Simulation summary

Ba4Ti2PtO10 (space group Cmce), +3% uniaxial strain along [010], other dimensions held by HSE → calculated minimum vertical band gap 3.694 eV
beta-tin nitride (space group P6_3/m, no. 176) by GGA-PBE → calculated minimum vertical band gap 0.246 eV; vs experimental value: Sn3N4 (γ, spinel, Fd-3m): band gap = 1.55 eV
PbZn5STe5 (space group P3m1) by GGA-PBEsol → calculated minimum vertical band gap 0.487 eV
ordered In0.25Al0.75Sb (space group Amm2, no. 38), +2% uniaxial strain along [001] by GLLB-SC → calculated minimum vertical band gap 1.238 eV
B1 rubidium chloride, at 1 GPa by MS2 → calculated minimum vertical band gap 5.781 eV; vs experimental value: RbCl (rock salt, Fm-3m) at ambient pressure: band gap = 8.5 eV (mostly low-temperature values)
ordered AlP0.75Sb0.25 (space group Amm2, no. 38) by PBE+SOC → calculated minimum vertical band gap 0.471 eV
LiI (space group P63mc) by r2SCAN+D3(BJ) → calculated minimum vertical band gap 5.142 eV; vs experimental value: LiI (P63mc): optical gap = 6.12 eV (film, exciton spectrum)
GeSb2Te4, sheet by HSE (remark: doubtful: the step to a band edge, which was taken from another method's bands, may not hold here) → calculated minimum vertical band gap 0.692 eV
BaSrGa4Te8 (space group C2), +1.5% uniaxial strain along [001], other dimensions held by HSE06@PBE → calculated minimum vertical band gap 1.274 eV
SrAl2SnO6 (strontium aluminum tin oxide) (space group R32, no. 155) by HSE06@PBE → calculated minimum vertical band gap 2.209 eV
ordered Ge0.125Si0.875 (space group Pmm2, no. 25) by HSE06@PBE → calculated minimum vertical band gap 1.220 eV
beta-sodium disulfide, +1% uniaxial strain along [0001], other dimensions held by GGA-PBE → calculated minimum vertical band gap 1.215 eV
wurtzite gallium phosphide, +1.5% biaxial strain in the (11-20) plane by GW (G₀W₀@PBE) → calculated minimum vertical band gap 1.988 eV; vs experimental value: GaP (P63mc): band gap = 2.19 eV (nanostructure, film, 10 K, photoluminescence excitation)
ordered In0.5Al1.5O3 (space group C2/m, no. 12) by HSE → calculated minimum vertical band gap 5.077 eV
mercury telluride (space group P3_221, no. 154) by PBE0 → calculated minimum vertical band gap 1.879 eV; vs experimental value: HgTe (F-43m): band gap = 0.0 eV (300 K)
BaNa4S2I2 (space group P4/mmm, no. 123) by GW (G₀W₀@PBE) → calculated minimum vertical band gap 3.626 eV
Bi2GaInO6 (space group P-6m2) by r²SCAN → calculated minimum vertical band gap 2.338 eV
alpha-lithium nitride, +2% biaxial strain in the (0001) plane by GGA-PBE → calculated minimum vertical band gap 1.232 eV
SnCdGe2O4 (space group I4mm, no. 107) by GGA-PBEsol → calculated minimum vertical band gap 0.996 eV
ordered GaP0.625As0.375 (space group Pm, no. 6), +1.5% biaxial strain in the (100) plane by GLLB-SC → calculated minimum vertical band gap 1.450 eV
MgCdSn2O6 (magnesium cadmium tin oxide) (space group R3, no. 146), +1.5% biaxial strain in the (11-20) plane by HSE06@PBE → calculated minimum vertical band gap 3.075 eV
GaIn2P2As (space group Imm2, no. 44) by HSE06@PBE → calculated minimum vertical band gap 1.448 eV
HfZr2O6 (hafnium zirconium oxide) (space group Immm, no. 71) by RPBE → calculated minimum vertical band gap 3.746 eV
zinc-blende ZnSe (space group F-43m, no. 216), +2% biaxial strain in the (111) plane by GW (G₀W₀@LDA) → calculated minimum vertical band gap 1.566 eV; vs experimental value: unstrained ZnSe (zincblende, F-43m): band gap = 2.7 eV (298 K)
GaAl3N4 (space group Cm), +0.5% biaxial strain in the (001) plane by r²SCAN → calculated minimum vertical band gap 4.029 eV; vs experimental value: Al0.75Ga0.25N (alloy, wurtzite, P63mc): band gap = 5.25 eV (film, 300 K, deep-UV photoluminescence)
aluminum monoselenide, ultrathin sheet, +0.75% uniaxial strain along a shortest lattice vector by LDA → calculated minimum vertical band gap 2.700 eV
ZrHf3O8 (space group Cmmm), on the lattice of ZrTi3O8 by GGA-PBE → calculated minimum vertical band gap 4.134 eV
anatase-type zirconia by GGA-PBE → calculated minimum vertical band gap 4.086 eV; vs experimental value: ZrO2 (monoclinic, P21/c): smallest direct gap = 5.3 eV (electron energy loss spectroscopy)
Pb2HfTiO6 (lead hafnium titanium oxide) (space group Fm-3m, no. 225) by SCAN → calculated minimum vertical band gap 2.895 eV
lead zirconate (space group P4mm, no. 99) by HSE06@PBE → calculated minimum vertical band gap 3.729 eV
MgHg4SeTe4 (space group I-4, no. 82), +1.5% uniaxial strain along [110] by r2SCANh → calculated minimum vertical band gap 0.470 eV
ordered GaTe0.75S0.25 (space group P3m1, no. 156), -3% biaxial strain in the (0001) plane, other dimensions held by GW (G₀W₀@PBE) → calculated minimum vertical band gap 1.060 eV